First-principles data

## half-Heusler TaRuSb
r2SCAN results
mass density: 11.51 g/cm3
formation energy with respect to competing phases: -150 meV atom⁻¹
cohesive energy (E_coh): 6.06 eV atom⁻¹

## rubidium palladium phosphide RbPd2P2 (No. 139)
r2SCAN results
E_form: -0.51 eV atom⁻¹

## magnesium iron oxide MgFe2O4 (No. 164)
r2SCAN+rVV10 results
mass density: 4.30 g/cm3
cohesive energy (E_coh): 5.31 eV atom⁻¹
measured: MgFe2O4 (spinel, Fd-3m): density = 4.52 g/cm³ (X-ray density)

## praseodymium zinc phosphide PrZn3P3 (No. 194)
PBE results
remark: 4f moments left out
net spin moment: 0.00 μB per atom

## BaMgSiO4 (No. 173)
HSE06 results
calculated direct gap E_g^dir: 5.90 eV

## C3O3N3Cl3 (No. 15)
HSE06+D3 results
net spin moment: 0.00 μB per atom

## cesium molybdenum fluoride Cs3MoF6 (No. 163)
PBE results
maximum magnetic moment on an individual atom: 1.71 μ_B
magnetic polarization J: 0.13 T
energy gain of the FM state over the most stable alternative spin configuration: 0.0 meV per magnetic atom

## nickel cobalt selenide Ni2CoSe4 (No. 227)
r2SCAN results
net spin moment: 0.08 μB per atom

## KCoFeSe2 (I-4m2)
r2SCAN results
remark: the magnetic order is undecided
net spin moment: 0.00 μB per atom

## Y-Pd-Al compound YPdAl2 (No. 63)
r2SCAN results
net spin moment: 0.00 μB per atom

## tantalum iridium boride TaIrB4 (No. 51)
r2SCAN results
bulk elastic modulus: 290 GPa

## Zr-Ni-Rh-Al compound Zr3Ni2RhAl3 (No. 189)
r2SCAN results
net spin moment: 0.00 μB per atom

## TiRuGe (Ima2)
r2SCAN results
volume per atom: 14.8 A^3/atom

## potassium zinc tungsten oxide K2Zn2W3O12 (No. 146)
r2SCAN results
net spin moment: 0.00 μB per atom

## Pa2Ru2Sn (I41/amd)
r2SCAN results
net spin moment: 0.00 μB per atom

## Zr-Pt-Cu compound Zr5Pt3Cu (No. 193)
r2SCAN results
mass density: 10.79 g/cm3
formation energy with respect to competing phases: 81 meV atom⁻¹
cohesive energy (E_coh): 6.26 eV atom⁻¹
Fermi-level density of states: 0.93 per eV per atom

## CdI2-type GeI2 (P-3m1)
HSE06 results
calculated direct gap E_g^dir: 2.59 eV
measured: band gap = 2.59 eV (optical measurement)

## lithium bismuth telluride LiBiTe2 (No. 156)
r2SCAN+rVV10 results
calculated direct gap E_g^dir: 1.79 eV

## Mn2FeAsO6 (No. 146)
PBE0 results
E_form: -1.70 eV atom⁻¹

## thallium iron fluoride Tl7Fe2F11 (No. 6)
PBEsol results
maximum magnetic moment on an individual atom: 3.33 μ_B
magnetic polarization J: 0.00 T
energy gain of the FM state over the most stable alternative spin configuration: -76 meV per magnetic atom

## zirconium iridium boride ZrIr3B2 (No. 191)
PBE results
volume per atom: 13.1 A^3/atom

## iron aluminum oxide FeAl2O4 (No. 141)
r2SCAN+rVV10 results
mass density: 4.31 g/cm3
formation energy with respect to competing phases: 59 meV atom⁻¹
cohesive energy (E_coh): 6.17 eV atom⁻¹
measured: FeAl2O4 (spinel, Fd-3m): density = 4.28 g/cm³ (298 K, X-ray)

## KTaS5 (P21)
r2SCAN+rVV10 results
volume per atom: 23.2 A^3/atom
measured: KTaS5 (P21/c): volume = 23.05 Å³/atom (diffraction)

## iron hafnium bromide Fe2HfBr10 (No. 13)
r2SCAN+rVV10 results
remark: the magnetic order is undecided
net spin moment: 0.00 μB per atom